{"formula": "Ti5NbIr6", "sg": "Immm", "xc": "r2SCAN", "E_form [eV atom⁻¹]": -0.9}
{"formula": "CuPt2Se4", "sg": "Fd-3m, cubic", "xc": "r2SCAN", "E_form [eV atom⁻¹]": -0.4}
{"formula": "BaNiZrS3", "sg": "Cmcm", "xc": "r2SCAN", "E_form [eV atom⁻¹]": -1.8}
{"formula": "YAu2ZnAl2", "sg": "P-3m1, trigonal", "xc": "r2SCAN", "E_form [eV atom⁻¹]": -0.6}
{"formula": "Rb2Cu2PaSe4", "sg": "C2/m, monoclinic", "xc": "r2SCAN+rVV10", "E_form [eV atom⁻¹]": -1.2}
{"formula": "Pd8Ga2P", "sg": "C2/m, monoclinic", "xc": "r2SCAN", "E_form [eV atom⁻¹]": -0.5}
{"formula": "Ba4Cr2TaS9", "sg": "P321, trigonal", "xc": "r2SCAN", "E_form [eV atom⁻¹]": -1.8}
{"formula": "EuCoO3", "sg": "Pnma", "xc": "r2SCAN+U", "E_form [eV atom⁻¹]": -2.2}
{"formula": "Ca2NiPd3Sb4", "sg": "P-4m2, tetragonal", "xc": "r2SCAN", "E_form [eV atom⁻¹]": -0.7}
{"formula": "La4Pd2Sn5", "sg": "C2/m", "xc": "r2SCAN", "E_form [eV atom⁻¹]": -0.9}
{"formula": "Ti5B2Bi", "sg": "I4/mcm", "xc": "r2SCAN", "E_form [eV atom⁻¹]": -0.5}
{"formula": "CaCuP2", "sg": "Fmm2, orthorhombic", "xc": "r2SCAN", "E_form [eV atom⁻¹]": -0.7}
{"formula": "C10H9ClN2O4", "sg": "P2_1, monoclinic", "xc": "r2SCAN+rVV10", "E_form [eV atom⁻¹]": -0.2}
{"formula": "Cs3Ca2USe6", "sg": "C2/m, monoclinic", "xc": "r2SCAN+rVV10", "E_form [eV atom⁻¹]": -1.8}
{"formula": "FeNi2Zn", "sg": "Cmmm, orthorhombic", "xc": "r2SCAN", "E_form [eV atom⁻¹]": -0.1}
{"formula": "Y3Pt12Ga", "sg": "P4/mmm, tetragonal", "xc": "r2SCAN", "E_form [eV atom⁻¹]": -0.9}
{"formula": "RbEu2F7", "sg": "Cmmm, orthorhombic", "xc": "r2SCAN", "E_form [eV atom⁻¹]": -3.8}
{"formula": "Na2CeYF8", "sg": "I-4m2, tetragonal", "xc": "r2SCAN+U", "E_form [eV atom⁻¹]": -4.0}
{"formula": "Fe2OF3", "sg": "C2, monoclinic", "xc": "r2SCAN+U", "E_form [eV atom⁻¹]": -2.3}
{"formula": "HfZrMnSi2", "sg": "C2/m", "xc": "r2SCAN", "E_form [eV atom⁻¹]": -0.8}
{"formula": "CrFePt2", "sg": "I-4m2, tetragonal", "xc": "r2SCAN", "E_form [eV atom⁻¹]": -0.3}
{"formula": "La2MnPt6B", "sg": "R-3m, rhombohedral", "xc": "r2SCAN", "E_form [eV atom⁻¹]": -0.9}
{"formula": "Rb4Ce3PuS8", "sg": "R-3m, rhombohedral", "xc": "r2SCAN+rVV10", "E_form [eV atom⁻¹]": -2.1}
{"formula": "scandium trialuminide (ScAl3)", "sg": "P6_3/mmc, hexagonal", "experimental value": "ScAl3 (L12 ordered cubic, Pm-3m): formation enthalpy = -174 kJ/mol (300 K)", "xc": "r2SCAN", "E_form [eV atom⁻¹]": -0.4}